Computed values

According to PET-OMat-S (machine-learned potential), O4SiSn (F-43m) has an incompressibility of 106 GPa.
According to DFT-LDA, MgSc7 (P-6m2) (-1.2% (0001) biaxial strain) has an electronic DOS in a window of about ±0.2 eV centered on the Fermi energy of 1.900 states/eV per atom, an E(ε) − E(0) of 2.560 meV/atom and an avg. in-plane stress (+ = tension) of -1.467 GPa.
According to GGA-PBEsol, As2BaCoFe (I-4m2) (-2% (001) biaxial strain) has an electronic DOS in a window of about ±0.2 eV centered on the Fermi energy of 0.584 states/eV per atom, an E(ε) − E(0) of 7.913 meV/atom and an avg. in-plane stress (+ = tension) of -3.211 GPa.
At the GGA-PBE level, O6PbRu2Sn (R3) (remark: doubtful: it relaxed to a cell whose proportions differ from the given one's by over 8%) shows an electronic DOS in a window of about ±0.2 eV centered on the Fermi energy of 0.774 states/eV per atom.
At the GGA-PBE level, a 2D sheet of Te2W shows a directionally averaged hole effective mass (harmonic mean) of 0.422 mₑ and an average in-plane Young's modulus of the sheet of 85.40 N/m.
At the r²SCAN level, Co3NiSi8 (C2/m) (uniaxial strain ε = +0.5% along [010]) shows a distance from Co to its farthest first-shell neighbor of 2.313 Å and a strain averaged over the two transverse directions of -0.148 %.
At the GGA-PBE level, O9Pb3Ti2Zr (P4mm) (+0.75% (001) biaxial strain) shows a conduction-band effective mass of 0.95 mₑ.
At the WC level, KNi2O4Rb3 (Amm2) (+2.4% equibiaxial strain in (001), other strain components zero) shows a net magnetic moment μ of 0.40 Bohr magnetons per atom.
According to GGA-PBEsol, Mn3NRh (Pm-3m) (+2.4% (001) biaxial strain) (remark: doubtful) has a theoretical energy band gap of 0.00 eV.
According to SevenNet-0 (machine-learned potential), BiNa6Sb (P-6m2) has a lowest zone-center optical phonon frequency (negative if imaginary) of 33.48 cm^-1.
According to GGA-PBEsol, La2MnAlO6 (P4/mmm) (at 4 GPa) (remark: doubtful) has a highest spin magnetic moment among all atomic sites of 3.539 μB.
At the GGA-PBEsol level, defect chalcopyrite HgGa2Se4 (I-4) (-3% biaxial strain in the (110) plane) shows a directionally averaged hole effective mass (harmonic mean) of 0.192 mₑ, an E(ε) − E(0) of 11.47 meV/atom and an avg. in-plane stress (+ = tension) of -2.341 GPa.
At the PBE+D3(BJ) level, AuCl4In (C2/m) shows a conduction-band effective mass of 0.44 mₑ.
According to PBE+U, GdMn6Sn6 (P6/mmm) has an atomic volume of 17.9 Å3/atom.
According to GGA-PBE, GeMg4O8Si (P3m1) has an a of 6.037 Å, a cell length c of 4.906 Å, a ρ of 3.495 g/cm3, a mean NN distance of 1.822 Å, a minimum first-shell distance around Mg of 2.043 Å and a distance from Mg to its farthest first-shell neighbor of 2.279 Å.
At the GGA-PBEsol level, TiV2NbS8 (Cmm2) shows a ρ of 3.808 g/cm3, a mean NN distance of 2.304 Å, an a of 8.178 Å, a cell length b of 8.220 Å, a cell length c of 6.476 Å and a mean distance between the sulfur site and the 3 closest atoms of 2.362 Å.
According to GGA-PBEsol, L10 GaMn (P4/mmm) (magnetic moments reversed on every other (110) plane) has an atomic volume of 13.1 Å3/atom.
At the GGA-PBEsol level, SrCoNO2 (P4/mmm) (+0.8% uniaxial strain along [110]) shows a net magnetic moment μ of 0.08 Bohr magnetons per atom.
At the HSE level, Cs2BiSbO4 (C2) shows a theoretical E_g^dir of 3.276 eV.
At the PET-OMat-S (machine-learned potential) level, CoPdRuSi6 (P3m1) shows an arithmetic mean of the Voigt and Reuss shear moduli of 40.49 GPa, a Hill Young's modulus E_H of 111.2 GPa, a stiffness matrix element C11 of 195.3 GPa, a stiffness matrix element C12 of 121.2 GPa, a stiffness matrix element C13 of 121.6 GPa and a stiffness matrix element C33 of 199.9 GPa.
When InP (F-43m) is measured, the highest zone-centre phonon is 308.2 cm⁻¹ (zincblende, 4.2 K, quoted from earlier work). According to PET-MAD-S 1.6 (machine-learned potential), zinc-blende InP (F-43m) (remark: without LO-TO splitting) has a highest optical phonon frequency at Γ of 292 cm^-1.
According to GGA-PBEsol, Mg2Zn2SiGeO8 (Imm2) has an atomic volume of 9.9 Å3/atom.
Experimentally, unstrained PSc (Fm-3m) has a band gap of 1.1 eV (p to d gap). At the GGA-PBE level, PSc (P6_3/mmc) (lattice fixed to that of TiP) shows a theoretical energy band gap of 0.00 eV.
At the DFT-LDA level, Hg2MgSTe2 (Imm2) (uniaxial strain ε = -1% along [100]) shows an E(ε) − E(0) of 0.413 meV/atom and a uniaxial stress (tension positive) of -0.438 GPa.
At the MACE-MPA-0 (machine-learned potential) level, O8SiSnZn4 (I-4) shows a heat of formation of -1.84 eV atom⁻¹.
Experimentally, Ba2CaO6W (I4/m) has a volume of 14.81 Å³/atom (diffraction). According to DFT-LDA, Ba2CaO6W (I4/m) has an atomic volume of 14.2 Å3/atom.
At the r²SCAN level, N2OTi2 (Cmc2_1) (remark: without LO-TO splitting) shows a highest optical phonon frequency at Γ of 879 cm^-1.
At the GGA-PBE level, Ge2LaLuMg (Cmmm) shows an electronic DOS in a window of about ±0.2 eV centered on the Fermi energy of 0.300 states/eV per atom.
According to SCAN, ferroelectric LiNbO3 (R3c) (remark: doubtful) has a conduction-band effective mass of 1.11 mₑ.
At the HSE06@PBE level, LaH2F (P4/mmm) shows a theoretical energy band gap of 3.19 eV.
At the HSE level, Ge3N8Si3 (R3) (+4.5% axial strain along [0001] at fixed cross-section) shows a theoretical E_g^dir of 3.934 eV.
At the GGA-PBEsol level, K5Cl3Br2 (R-3m) (+3.6% shear strain between [0001] and [11-20]) shows a conduction-band effective mass of 0.41 mₑ.